LaBiMn2O6 (Imm2, no. 44) / DFT (PBE) / enthalpy of formation -2.00 eV atom⁻¹
SrGe(PO4)2 (C2/m) / r2SCAN meta-GGA / net magnetic moment μ 0.00 μB per atom
CsGa19Ge17Te18 (R3m, no. 160) / r2SCAN+rVV10 / density ρ 4.60 g/cm3 / E_hull (compound itself excluded from the hull) 22 meV/atom / cohesive energy Ec 3.43 eV atom⁻¹
ferrous chloride (C222_1, no. 20) / DFT (PBE) / density ρ 3.30 g/cm3 / E_hull (compound itself excluded from the hull) 19 meV/atom / cohesive energy Ec 3.33 eV atom⁻¹; vs expt.: FeCl2 (R-3m): cohesive energy = 3.47 eV per atom (heats of formation); FeCl2 (lawrencite, R-3m): density = 3.212 g/cm³ (X-ray)
AcVO4 (I4_1/amd, no. 141), temperature: 1200 / PET-MAD corrected by r2SCAN, by classical dynamics / average coefficient of linear thermal expansion between 300 K and 1200 K from MD simulations using a DFT-corrected machine-learning potential 3.4 ppm/K
sodium lutetium sulfide (R-3m, no. 166), compare: mixture / RPBE / RPBE equilibrium volume 22.97 Å3/atom / RPBE enthalpy of formation ΔHf at 0 K -1.769 eV atom⁻¹; vs expt.: volume = 21.49 Å³/atom (293 K, diffraction)
Cs3Rb4K2As3 (P-3m1) / r2SCAN+rVV10 / shear modulus 9 GPa / Young's modulus of elasticity 23 GPa
B-vanadium pentoxide (C2/c, no. 15) / r2SCAN meta-GGA / r2SCAN electronic dielectric constant 8.09; vs expt.: V2O5 (Pmmn): electronic permittivity = 4